C4H14Cl2N2OV (C2/c): calculated and measured properties

### Volume
| source | value | notes |
|---|---|---|
| experiment | 10.23 Å³/atom | 180 K, diffraction |
| r²SCAN+rVV10 | 9.7 Å³/atom | calculated |